[DFT-r2SCAN] LaCu2Sb2 in P4/nmm: E_f = -0.58 eV/atom
[DFT-r2SCAN] Ba4Ti3O10 in Fmm2: optical dielectric constant calculated with r2SCAN = 4.99
[DFT-r2SCAN] Cu2SnO3 in Cmc2_1: density ρ = 5.86 g/cm³, decomposition energy (negative if stable) = 317 meV per atom, cohesive energy = 4.14 eV/atom
[Meep, on r2SCAN with the gap of HSE06] Li5TaO5 in C2/m: flat-lens zone efficiency η under 365 nm illumination = 44.8 %
[DFT-HSE06] Cs2Te3 in Cmc2_1: computed Eg^dir = 1.30 eV, computed SOC-corrected band gap = 1.15 eV
[DFT-r2SCAN] Ga2Te3 in Cc: optical dielectric constant calculated with r2SCAN = 9.63
[DFT-r2SCAN] Sc5BiSb4 in C2/m: E_f = -1.06 eV/atom
[BSE on r2SCAN] GaTeCl in Pnnm: X-ray linear dichroism (XLD) at the chlorine K edge = 0.20 Mb, BSE depth of the lowest-energy Cl K-edge XAS peak below the CBM = 0.9 eV
[Boltzmann equation in r2SCAN] Cu2InBSe4 in I-4: Wigner coherence term as a fraction of the total lattice thermal conductivity at 300 K (r2SCAN, Boltzmann transport) = 4.15 %, κL,max/κL,min at 300 K (r2SCAN, BTE) = 1.03, lowest principal lattice thermal conductivity at 300 K from the phonon Boltzmann equation with r2SCAN force constants = 3.23 W/m-K, r2SCAN Boltzmann-equation mean phonon linewidth relative to frequency at 300 K = 3.09 %, average κL (r2SCAN, 300 K) = 3.3 W/m-K
[DFT-r2SCAN] (001)-oriented YMn2Ge2 surface in I4/mmm: surface formation energy = 1.22 J m-2
[r2SCAN+U] LaMnSbO6 in P312: average volume per atom = 13.2 Å3/atom
[DFT-r2SCAN] antifluorite Mg2Ge: average volume per atom = 21.4 Å3/atom
[DFT-HSE06] LuGaN2 in Pna2_1: average volume per atom = 13.8 Å3/atom
[the RPA on a reaction (on r2SCAN's orbitals)] beta-Nb2N, reaction: release_N2: RPA decomposition energy per N2 released = 5.90 eV per molecule
[DFT-r2SCAN] Pd2Ga3 in P-3m1, no spin: bulk modulus = 119 GPa
[r2SCAN+rVV10] Sr3Nb6O11 in P-3m1: largest longitudinal-mode acousto-optic figure of merit = 2.03 10⁻¹⁵ s³/kg, maximum n⁷p²/(ρv) for Brillouin scattering = 198 10⁻⁹ m² s/kg, dn_avg/dP = 1.48 10⁻³ per GPa, highest photoelastic stress coefficient = 6.85 per TPa
[DFT-HSE06] RbZn4P3 in P4/mmm: average volume per atom = 21.1 Å3/atom; vs measured: volume 20.74 Å³/atom (200 K, diffraction)
[DFT-r2SCAN] NiRhSn4 in P4/mmm, (112) surface, no spin: surface formation energy = 0.85 J m-2
[DFT-r2SCAN] Ti3O5 in C2/m: average volume per atom = 11.5 Å3/atom; vs measured: volume 10.93 Å³/atom (diffraction)
[Boltzmann equation in r2SCAN+rVV10] CdInSbTe in Pmn21, temperature: 300: r2SCAN BTE lattice thermal conductivity at 300 K, averaged over x, y and z = 4.61 W/m-K, κ_lat along the lowest-conductivity axis (T = 300 K, r2SCAN+rVV10) = 4.09 W/m-K, κL,max/κL,min at 300 K (r2SCAN, BTE) = 1.24, r2SCAN Boltzmann-equation mean phonon linewidth relative to frequency at 300 K = 2.03 %, Wigner coherence term as a fraction of the total lattice thermal conductivity at 300 K (r2SCAN, Boltzmann transport) = 1.65 %
[DFT-r2SCAN] Pt6B in C2/c: modulus of rigidity (G) = 17 GPa, Young modulus = 49 GPa
[DFT-HSE06] AgPt2Se3 in P-3m1: computed bandgap = 0.66 eV
[DFT-r2SCAN] (131)-oriented Zr2CuSi4 surface in Cmcm: surface formation energy = 1.77 J m-2
[DFT-r2SCAN] (110)-oriented Hf3SiO8 surface in I-42m: surface formation energy = 1.57 J m-2